Calculated properties

When Fe(SeO4)(OH) [Cc] is calculated with r2SCAN+U, the volume per atom is 11.5 A^3/atom.

When NaNbO3 (Pbcm) is measured, the volume is 11.92 Å³/atom (diffraction). We ran r2SCAN+U on sodium metaniobate [No. 99] and found that its volume per atom is 12.5 A^3/atom.

We ran r²SCAN on NbBeSi [No. 129] and found that its volume per atom is 13.0 A^3/atom.

Experimentally, AgGaO2 (Pna21) has a volume of 13.59 Å³/atom (293 K, diffraction). When α-silver gallate [No. 166] is calculated with r²SCAN, the volume per atom is 12.0 A^3/atom.

We ran r2SCAN+U on SrMnF5 [No. 71] and found that its volume per atom is 16.2 A^3/atom.

Experiment gives BaCO3 (Pnma) a volume of 15.23 Å³/atom (298 K, diffraction). When barium carbonate [No. 176] is calculated with r2SCAN+rVV10, the volume per atom is 16.0 A^3/atom.

We ran GGA-PBE on CsBaBr3 [No. 63] and found that its volume per atom is 45.4 A^3/atom.

Experiment gives VO2 (P21/c) a volume of 9.79 Å³/atom (diffraction). We ran r2SCAN+U on vanadium(IV) oxide(M) and found that its volume per atom is 9.9 A^3/atom.